DFT results

trigonal ZnHg$_{2}$Se$_{3}$ (P3m1), at 4 GPa | PBEsol | volume 24.9 Å³ per atom
tetragonal Rh$_{3}$Hf$_{2}$Sc (P4/mmm) | TM | volume 16.8 Å³ per atom
Ge7Si3C4 (R3m) | GAM | volume 16.4 Å³ per atom
tetragonal Ni$_{2}$TiSi$_{2}$ (I4/mmm), at 10 GPa | r2SCAN | volume 12.1 Å³ per atom
BaCu2Al3 (P6/mmm) | r2SCAN | volume 19.2 Å³ per atom
Na2HfWO6 (R-3) | r2SCAN | volume 12.0 Å³ per atom
tetragonal CdZnRh$_{10}$ (I4/mmm) | r²SCAN+D3(BJ)-ATM | volume 14.0 Å³ per atom
hcp cadmium (P6$_{3}$/mmc), -0.75% uniaxial strain along [11-20] | PBEsol | volume 20.7 Å³ per atom [lab value: unstrained Cd (P63/mmc): volume 21.59 Å³/atom (diffraction)]
CdS (R3m) | r2SCAN | volume 25.4 Å³ per atom [lab value: CdS (F-43m): volume 24.81 Å³/atom (diffraction)]
tetragonal Zn$_{2}$AgAu$_{3}$ (P4/mmm) | AM05 | volume 15.9 Å³ per atom
tetragonal bismuth oxytelluride (Bi$_{2}$O$_{2}$Te) (I4/mmm), +1.6% biaxial strain in the (001) plane | TPSS | volume 20.7 Å³ per atom
hexagonal MgCaGe (P6$_{3}$/mmc) | SevenNet-0 (machine-learned potential) | volume 23.3 Å³ per atom
tetragonal Sn$_{8}$Cu$_{2}$CoIn (I4/mmm) | r2SCAN | volume 23.4 Å³ per atom
orthorhombic NiMn (Cmmm) | PBEsol (remark: doubtful) | volume 11.1 Å³ per atom [lab value: NiMn (P4/mmm): volume 11.89 Å³/atom (diffraction)]
monoclinic ZrHfS$_{3}$Se (Pm) | r²SCAN+D3(BJ) | volume 23.3 Å³ per atom
monoclinic Pt$_{3}$NiW (Cm) | EAM (force field) | volume 14.6 Å³ per atom
tetragonal GaCu$_{8}$ (I4/mmm) | PBEsol | volume 11.6 Å³ per atom
rhombohedral Cd$_{4}$SSe$_{2}$Te (R3m), +1% biaxial strain in the (10-10) plane | HSE06 | volume 29.9 Å³ per atom
orthorhombic InSc$_{4}$N$_{5}$ (Immm) | PBE0 | volume 11.5 Å³ per atom
tetragonal Al$_{8}$CoFeCr$_{2}$ (I4/mmm) | PBEsol (remark: not the ground state) | volume 13.2 Å³ per atom
delta-TaNO | optB88-vdW | volume 13.3 Å³ per atom [lab value: TaNO (P21/c): volume 10.66 Å³/atom (diffraction)]
cubic GaMg$_{3}$C (Pm$\bar{3}$m) | r2SCAN | volume 16.8 Å³ per atom
CdP2 (Pna21), -0.5% uniaxial strain along [010] | PBEsol | volume 22.8 Å³ per atom [lab value: unstrained CdP2 (Pna21): volume 23.07 Å³/atom (diffraction)]
tetragonal AgOsY$_{2}$C (P4/mmm) | optB88-vdW | volume 19.4 Å³ per atom
orthorhombic strontium scandate (SrSc$_{2}$O$_{4}$) (Ama2) | MACE-MPA-0 (machine-learned potential) | volume 17.7 Å³ per atom
CsRb2Na3Sb2 (R-3m) | revTPSS | volume 44.0 Å³ per atom
rhombohedral Ga$_{4}$HgP$_{4}$Se (R3m), +0.75% biaxial strain in the (0001) plane | HSE06 | volume 22.1 Å³ per atom
rhombohedral Au$_{2}$MgBa (R$\bar{3}$m) | PBEsol | volume 26.0 Å³ per atom
orthorhombic GaZnAu$_{2}$La (F222) | MACE-MPA-0 (machine-learned potential) | volume 21.5 Å³ per atom
epsilon-triiron nitride | r2SCAN | volume 10.2 Å³ per atom [lab value: volume 10.58 Å³/atom (diffraction)]
orthorhombic Sn$_{2}$SiGe$_{2}$ (Imm2) | SevenNet-l3i5 (machine-learned potential) | volume 27.1 Å³ per atom
tetragonal IrRu$_{2}$Ti$_{3}$ (P4/mmm) | HSE06 | volume 14.4 Å³ per atom